Measurements on CsSc(SeO3)2 (Pnma) find an optical gap of 5.2 eV (298 K, UV-vis diffuse reflectance). Calculations on CsSc(SeO3)2 (space group Pnma) (on the r2SCAN structure) with r²SCANh yield a calculated bandgap of 5.6 eV.

With r²SCAN+U, we obtain for CeWO4Cl (space group Pc) a ΔE_f of -2.8 eV atom⁻¹.

In experiments on ZnS (P63mc), the shear modulus is 33.3 GPa (single crystal), the Young's modulus is 87.3 GPa (single crystal), the Poisson's ratio is 0.31 (single crystal), the C11 is 131.2 GPa, the C12 is 66.3 GPa and the C13 is 45 GPa (wurtzite (2H), single crystal, 298 K). Calculations on wurtzite zinc sulfide with BEEF-vdW yield an isotropic shear modulus of 32.2 GPa, an E (polycrystalline average) of 83.1 GPa, an orientation-averaged Poisson's ratio of 0.291, a single-crystal elastic constant C11 of 112 GPa, a single-crystal elastic constant C12 of 48.8 GPa and a single-crystal elastic constant C13 of 35.8 GPa.

With HSEsol, we obtain for sodium hexafluoroaluminate (space group P21/c) a calculated bandgap of 9.3 eV.